Simulation summary

Q: What does DFT-PBEsol give for SnGe3O8 in P2 (uniaxially strained by +1% along [001])?
A: The maximum first-shell bond length around oxygen is 2.096 Å and the avg. transverse strain εT is -0.303 %.

Task: estimate the rigid-ion Morse (force field) result for zirconium titanium oxide (Zr2TiO6) in P-3m1.
Answer: average volume per atom 10.7 Å3/atom

Task: estimate the GW (G0W0@PBE) result for C in Fd-3m (+3% biaxial strain in the (001) plane, other dimensions held).
Answer: computed band gap 4.59 eV
As measured, unstrained C (diamond, Fd-3m) has a band gap of 5.5 eV (298 K).

Q: What does PBE0@PBE give for Cd3HgS3Se in P3m1 (in the unit cell of HgZn3S3Se)?
A: The computed band gap is 2.28 eV.

Q: What does EAM (force field) give for WMoCo6 in P-6m2 (+1% uniaxial strain along [11-20])?
A: The energy relative to the unstrained structure is -40.85 meV atom⁻¹ and the σ_uniaxial (tensile > 0) is -10.83 GPa.

Q: What does vdW-DF-cx give for cesium gold oxide (CsAu3O2) in P-3m1 (remark: doubtful: it relaxed to a cell whose proportions differ from the given one's by over 8%)?
A: The average volume per atom is 22.1 Å3/atom.

Q: What does DFT-r2SCAN give for FeB-type HfSi in Pnma (-3% biaxial strain in the (001) plane)?
A: The computed band gap is 0.00 eV.

Task: estimate the DFT-PBE result for L10 ZnPd in P4/mmm (uniaxially strained by -2% along [100]).
Answer: average volume per atom 14.3 Å3/atom
Experimentally, unstrained ZnPd (P4/mmm) has a volume of 14.06 Å³/atom (diffraction).

Task: estimate the PET-OMAD-S+D3(BJ) (machine-learned potential) result for yttrium scandium indium nitride (Y2ScInN4) in I4/mmm ((110) in-plane biaxial strain of -1%).
Answer: frequency of the lowest Γ-point optical mode (negative values denote imaginary frequencies) 131.6 cm-1

Task: estimate the GFN1-xTB (tight binding) result for Sn4GeSi7 in Pm.
Answer: average volume per atom 25.2 Å3/atom

Q: What does PET-OMat-S (machine-learned potential) give for zirconium chromium nitride (ZrCrN2) in P-3m1 (remark: not the ground state; without LO-TO splitting)?
A: The maximum zone-center phonon frequency (no LO-TO splitting) is 566 cm-1.

Task: estimate the PET-OMat-S (machine-learned potential) result for Mn4Al11 in P-1.
Answer: average volume per atom 14.0 Å3/atom
Experimentally, it has a volume of 14.45 Å³/atom (diffraction).

Task: estimate the DFT-PBEsol result for SnGeSi4O12 in C2.
Answer: lattice parameter along the a axis 14.18 Å, lattice parameter b 4.878 Å, lattice parameter c 8.972 Å, density 3.389 g cm⁻³, nearest-neighbor distance averaged over all atoms 1.647 Å and conventional unit cell angle β 128.5 deg

Q: What does optB88-vdW give for tungsten vanadium carbide (WVC2) in Pmm2 ((001) in-plane biaxial strain of +3%, no out-of-plane cell relaxation)?
A: The density of states within about 0.2 eV of the Fermi energy is 0.804 states/eV per atom, the average vF is 2.805 10⁵ m/s, the energy relative to the unstrained structure is 42.90 meV atom⁻¹ and the average of the two in-plane principal stresses (tension taken as positive) is 21.51 GPa.

Q: What does DFT-PBE give for AuPS4 in I-4?
A: The polycrystalline shear modulus in the Voigt-Reuss-Hill approximation is 11.99 GPa, the Hill-averaged Young's modulus is 30.72 GPa, the elastic stiffness c11 is 50.80 GPa, the elastic stiffness c12 is 0.78 GPa, the elastic stiffness c13 is 21.43 GPa and the elastic stiffness c33 is 24.07 GPa.

Q: What does MACE-MPA-0 (machine-learned potential) give for ZrNb7N8 in Pmmm?
A: The average volume per atom is 11.2 Å3/atom.

Q: What does DFT-PBE give for cadmium mercury telluride (Cd3HgTe4) in Pm (uniaxially strained by -1.5% along [010]) (remark: doubtful: the gap is so narrow that the bands may be inverted)?
A: The CBM effective mass is 0.03 m_e.

Task: estimate the PET-OMAD-S (machine-learned potential) result for TlSbI4 in Cmmm (remark: without LO-TO splitting).
Answer: maximum zone-center phonon frequency (no LO-TO splitting) 142 cm-1

Task: estimate the DFT-PBE result for In3PAsSb in P3m1.
Answer: average volume per atom 30.7 Å3/atom

Task: estimate the DFT-PBEsol result for Sn5SSe2Te2 in Imm2 (in the unit cell of Ge5SSe2Te2).
Answer: density of states within about 0.2 eV of the Fermi energy 0.149 states/eV per atom

Task: estimate the rev-vdW-DF2 result for WMo3O12 in Pm (+1% biaxial strain in the (001) plane).
Answer: average volume per atom 12.8 Å3/atom

Task: estimate the DFT (LDA) result for an isolated sheet of V2S3Se (+4% in-plane biaxial strain).
Answer: density of states within about 0.2 eV of the Fermi energy 0.693 states/eV per atom, spin polarisation near the Fermi level -48.54 % and maximum atom-resolved spin moment 0.636 Bohr magnetons

Q: What does DFT (LDA) give for grattarolaite (Fe3PO7) in R3m (+2.4% biaxial strain in the (0001) plane) (remark: not the ground state)?
A: The maximum atom-resolved spin moment is 4.158 Bohr magnetons.
In the lab, Fe3PO7 (R3m) shows an ordered moment of 4.14 μB (for Fe, at 4.5 K, by neutron diffraction, on a powder).

Q: What does DFT-r2SCAN give for hafnium tungsten silicide (HfWSi4) in Amm2?
A: The density is 8.771 g cm⁻³, the nearest-neighbor distance averaged over all atoms is 2.575 Å, the lattice parameter along the a axis is 3.907 Å, the lattice parameter b is 3.440 Å, the lattice parameter c is 13.37 Å and the ⟨dNN⟩ (Hf site, 10-fold coordination) is 2.768 Å.